Computed values

crystal  symmetry  case  method  remark  magnetization M [Bohr magnetons per atom]  expt.
MnPt2Ni9  -  film, in (0001) orientation,, ≈12-Å-thick layer, film plane {111} in the underlying cubic frame, outermost Ni exchanged for Pd  PBEsol  -  0.73  -
(100) ScMn2Al5 surface  I4/mmm, tetragonal  thickness t = 5.9 Å  PBEsol  -  0.70  -
ZrU3S4Se4  Pm  -  PBEsol  -  0.49  -
(10-10) UCoAl surface  P-62m, hexagonal  thickness t = 22.3 Å  PBEsol  doubtful  0.37  -
(110) Cs2RbFeF6 surface  Fm-3m, cubic  thickness t = 9.7 Å  r2SCAN+rVV10  -  0.50  -
Sr3Cr2O8  C2  -  r2SCAN  -  0.15  Sr3Cr2O8 (monoclinic, orbitally ordered, C2/c): saturation moment per atom 0.1515 μB (single crystal, in a saturating field, 1.5 K, pulsed high-field magnetisation)
FeCo2SiGe  Pmma, orthorhombic  -  r2SCAN  -  0.64  -
PuOCl  P4/nmm  (100) surface, 9.8 Å film  PBEsol  -  1.67  -
(110) CoNiGeSi surface  Pmm2, orthorhombic  thickness t = 8.9 Å  PBEsol  doubtful: the cells may differ in a second way, such as a distortion that only some of them made, so their differences needn't come from the stated change  0.00  -
CsK2Cr3Te6  C2/m, monoclinic  -  HSE06  -  0.75  -
Sc4Mn4Pb3Si  I4mm  -  r2SCAN  -  1.27  -
CoAu5In2  Pm, monoclinic  -  HISS  -  0.24  -